Calculated properties

At the r2SCAN level, Bi2MnTe4 (space group R-3m) shows a volume per atom of 33 Å3/atom. When Bi2MnTe4 (R-3m) is measured, the volume is 31.69 Å³/atom (diffraction).

According to r2SCAN+rVV10, Sc2TeI2 (space group R-3m, #166) has a volume per atom of 30 Å3/atom.